Calculated properties

Q: What does DFT (r2SCAN) give for BaPbBi4NiTiSi12O36 (P3)?
A: The theoretical energy gap is 1.49 eV.

Task: estimate the r2SCAN+rVV10 result for PbSeO4 (No. 141).
Answer: theoretical energy gap 3.96 eV
Experimentally, PbSeO4 (P21/c) has a band gap of 4.3 eV (powder, diffuse reflectance).

Q: What does hybrid DFT (HSE06) give for AgSO4 (No. 15)?
A: The theoretical energy gap is 2.12 eV.

Q: What does r2SCAN+rVV10 give for ScSb3O14P2 (No. 166)?
A: The theoretical energy gap is 3.67 eV.

Q: What does DD-r2SCANH with spin-orbit coupling give for Cs2PdI4 (P4/mmm)?
A: The theoretical energy gap is 2.93 eV.

Q: What does hybrid DFT (HSE06) give for Zr6FeBr12 (No. 148)?
A: The theoretical energy gap is 0.00 eV.

Task: estimate the hybrid DFT (HSE06) result for TcSn4Ti14PbO40 (No. 2).
Answer: theoretical energy gap 2.42 eV

Task: estimate the hybrid DFT (HSE06) result for LaRbSi2Te2O12 (No. 5).
Answer: theoretical energy gap 4.50 eV

Task: estimate the DFT-PBEsol result for α-Fe2O3 (No. 167).
Answer: theoretical energy gap 0.34 eV
As measured, it has a band gap of 2.2 eV (hematite, direct).

Q: What does hybrid DFT (HSE06) give for ilmenite-type SnCaO3?
A: The theoretical energy gap is 4.79 eV.
When it is measured, the band gap is 4.4 eV (powder, optical absorption).

Q: What does hybrid DFT (HSE06) give for ZrSe2 (No. 141)?
A: The theoretical energy gap is 0.51 eV.
In experiments on ZrSe2 (P-3m1), the band gap is 1.2 eV.

Task: estimate the r2SCAN+U result for W8Nb8GaInCs6O48 (No. 1) (no spin).
Answer: theoretical energy gap 2.93 eV

Q: What does DFT-PBEsol give for Pt5ScSi (No. 123)?
A: The theoretical energy gap is 0.00 eV.

Task: estimate the hybrid DFT (HSE06) result for TaHfO3N (No. 4).
Answer: theoretical energy gap 4.22 eV
When Ta0.5Hf0.5N0.5O1.5 (alloy, P21/c) is measured, the band gap is 2.27 eV (diffuse reflectance).

Task: estimate the DFT (r2SCAN) result for LaCo5Si3 (Cmcm).
Answer: theoretical energy gap 0.00 eV

Task: estimate the r2SCANh result for ReW6AgBa20O42 (No. 148).
Answer: theoretical energy gap 2.66 eV

Task: estimate the hybrid DFT (HSE06) result for ReAsTeO7 (No. 7).
Answer: theoretical energy gap 4.18 eV

Task: estimate the G0W0 with spin-orbit coupling result for Al2Ge5O13 (P-1).
Answer: theoretical energy gap 5.73 eV

Task: estimate the G0W0 with spin-orbit coupling result for chalcopyrite CdSiAs2.
Answer: theoretical energy gap 1.45 eV
In the lab, CdSiAs2 (I-42d) shows a band gap of 1.6 eV.

Task: estimate the DFT (r2SCAN) result for NaGa2Mo6N9 (P-6).
Answer: theoretical energy gap 0.00 eV

Q: What does GW (G0W0 from r2SCAN) give for NaSiSe2 (No. 13) (start: r²SCAN)?
A: The theoretical energy gap is 3.47 eV.

Task: estimate the GW (G0W0 from r2SCAN) result for Al2BeSiN4 (No. 31).
Answer: theoretical energy gap 7.24 eV

Q: What does hybrid DFT (HSE06) give for AlZnMgNaTe4 (No. 7)?
A: The theoretical energy gap is 2.68 eV.

Task: estimate the HSE06+D3 result for W2NbSe2S3Cl (No. 6).
Answer: theoretical energy gap 1.04 eV

Q: What does DFT (r2SCAN) give for LuZnBePO4F4 (No. 119)?
A: The theoretical energy gap is 5.04 eV.

Q: What does hybrid DFT (HSE06) give for NbAcO4 (No. 13)?
A: The theoretical energy gap is 5.01 eV.

Q: What does DFT (r2SCAN) give for GaNdSrO4 (No. 107) (remark: 4f levels left out)?
A: The theoretical energy gap is 4.03 eV.

Task: estimate the r2SCAN+rVV10 result for Nb2CSe2 (No. 164).
Answer: theoretical energy gap 0.00 eV

Task: estimate the QSGW result for 2H-GaSb.
Answer: theoretical energy gap 0.98 eV
Experiment gives GaSb (P63mc) a band gap of 0.84 eV (nanostructure, monochromated valence EELS onset).

Task: estimate the GW (G0W0 from HSE06) result for SnHgF6 (No. 148) (start: HSE06).
Answer: theoretical energy gap 6.85 eV

Q: What does hybrid DFT (HSE06) give for RhAs2 (No. 14)?
A: The theoretical energy gap is 0.73 eV.
Experimentally, RhAs2 (P21/c) has an optical gap of 1.15 eV (300 K, direct).

Task: estimate the r2SCAN+U result for Ni2KO4 (No. 11).
Answer: theoretical energy gap 0.48 eV